Calculated properties

We ran HSE06 on Rb2C2O4 (Pbam) and found that its calculated direct band gap is 4.66 eV and its calculated SOC-corrected band gap is 4.66 eV.
When monoclinic sodium hydrogen sulfide (P21/m) is calculated with HSE06, the calculated direct band gap is 4.49 eV.
We ran HSE06 on cubic Sc3GaO6 (Ia-3) and found that its calculated direct band gap is 4.41 eV.
We ran HSE06 on KGd(CO3)2 (Pmc21) and found that its calculated direct band gap is 5.61 eV and its calculated SOC-corrected band gap is 5.39 eV.
We ran r²SCAN+rVV10 on rhombohedral Mg3MoO6 (R3) and found that its calculated direct band gap is 2.97 eV.
When M'-fergusonite holmium tantalate is calculated with HSE06 (remark: 4f levels left out), the calculated direct band gap is 6.17 eV.
When cubic K2Pb2Te3 (I213) is calculated with HSE06, the calculated direct band gap is 1.74 eV.
When orthorhombic BaNdGaO4 (P212121) is calculated with HSEsol (remark: 4f levels left out), the calculated direct band gap is 5.50 eV and the calculated SOC-corrected band gap is 5.44 eV.
When zavaritskite (bismuth oxyfluoride) is calculated with HSE06, the calculated direct band gap is 4.51 eV. As measured, BiOF (P4/nmm) has a band gap of 3.4 eV.
When LaYSe3 (Cmcm) is calculated with HSE06, the calculated direct band gap is 1.68 eV.
We ran r2SCAN on Na2Si2H (C2/c) and found that its calculated direct band gap is 1.71 eV.
When hexagonal La3NbO4Br6 (P63/m) is calculated with HSE06, the calculated direct band gap is 3.45 eV.
We ran HSE06 on strontianite (SrCO3) (Pnma) and found that its calculated direct band gap is 6.47 eV and its calculated SOC-corrected band gap is 6.44 eV.
We ran HSE06 on monoclinic Gd4Te7 (P2) and found that its calculated direct band gap is 0.80 eV.
We ran HSE06 on spinel magnesium scandium selenide (Fd-3m) and found that its calculated direct band gap is 2.02 eV and its calculated SOC-corrected band gap is 1.86 eV. As measured, it has a band gap of 2.3 eV (powder, optical absorption) and an optical gap of 2.3 eV (a weak edge, below a stronger one near 2.8 eV, at 295 K, from a Tauc plot of absorption, on a powder).
When triclinic Ca4TiN4 (P-1) is calculated with HSE06, the calculated direct band gap is 2.63 eV, the crystal density is 3.12 g/cm³ and the energy relative to competing phases is -52 meV/atom.
When monoclinic In3SbTe3 (Cm) is calculated with HSE06, the calculated direct band gap is 0.76 eV.
We ran HSE06 on Ca3AlSb3 (Pnma) and found that its calculated direct band gap is 0.76 eV and its calculated SOC-corrected band gap is 0.56 eV. Measurements on it find a band gap of 0.65 eV.
We ran HSE06 on Mg2NbN3 (Cc) and found that its calculated direct band gap is 2.79 eV, its calculated SOC-corrected band gap is 2.59 eV, its crystal density is 4.86 g/cm³ and its energy relative to competing phases is 19 meV/atom.
We ran r²SCAN+U on tetragonal K2MgNiF6 (P4/mmm) and found that its calculated direct band gap is 5.27 eV.
We ran HSE06 on MgSb4Se7 (C2/m) and found that its calculated direct band gap is 0.73 eV and its calculated SOC-corrected band gap is 0.58 eV.
When rhombohedral LuAuO2 (R-3m) is calculated with HSE06, the calculated direct band gap is 3.52 eV.
We ran HSE06 on monoclinic NaNdPdO3 (C2/m) (remark: 4f levels left out) and found that its calculated direct band gap is 2.57 eV.
When rhombohedral Li2Cd2O3 (R-3m) is calculated with HSE06, the calculated direct band gap is 2.46 eV and the calculated SOC-corrected band gap is 2.45 eV.
When Ba2PO3N (Pnma) is calculated with HSE06, the calculated direct band gap is 4.94 eV and the calculated SOC-corrected band gap is 4.94 eV.
When hexagonal InGaTeSe (P-6m2) is calculated with HSE06, the calculated direct band gap is 1.09 eV and the calculated SOC-corrected band gap is 0.97 eV.
When trigonal CuScS2 (P3m1) is calculated with HSE06, the calculated direct band gap is 2.68 eV. Measurements on it find a smallest direct gap of 2.3 eV (optical absorption).
We ran HSE06 on SrY2Se4 (Pnma) and found that its calculated direct band gap is 2.26 eV.
We ran r²SCAN+U on cubic Ni4TiGeO8 (F-43m) and found that its calculated direct band gap is 3.13 eV and its calculated SOC-corrected band gap is 3.13 eV.
When monoclinic LaBi3S6 (P21/m) is calculated with HSE06, the calculated direct band gap is 2.02 eV and the calculated SOC-corrected band gap is 1.27 eV.
When rock-salt CaS (Fm-3m) is calculated with HSE06, the calculated direct band gap is 4.32 eV, the crystal density is 2.59 g/cm³ and the energy relative to competing phases is -379 meV/atom. Measurements on CaS (Fm-3m) find a smallest direct gap of 5.34 eV (NaCl structure, 2 K, at X) and a density of 2.59 g/cm³ (oldhamite, calculated from X-ray cell).
When triclinic Sr4ZrN4 (P-1) is calculated with HSE06, the calculated direct band gap is 1.92 eV.